Calculations on a two-dimensional structure of ordered Sb2Se2.5S0.5 with HSEsol yield a calculated E_gap of 1.55 eV.

With DFT-LDA, we obtain for the (001) surface of monoclinic Ni3Ga2Sb2 in C2/m (15.4 Å thick film) a calculated E_gap of 0.00 eV.

Calculations on a two-dimensional structure of β-GaS in P63/mmc (number of layers: 4) with HSE06 hybrid DFT yield a calculated E_gap of 2.52 eV. When GaS (2H hexagonal, P63/mmc) is measured, the band gap is 2.7 eV (few layers, 5 layers, spectroscopic imaging ellipsometry).

Calculations on monoclinic Ca2Sn2SiGeO10 in C2 with HSE03 yield a calculated E_gap of 4.53 eV.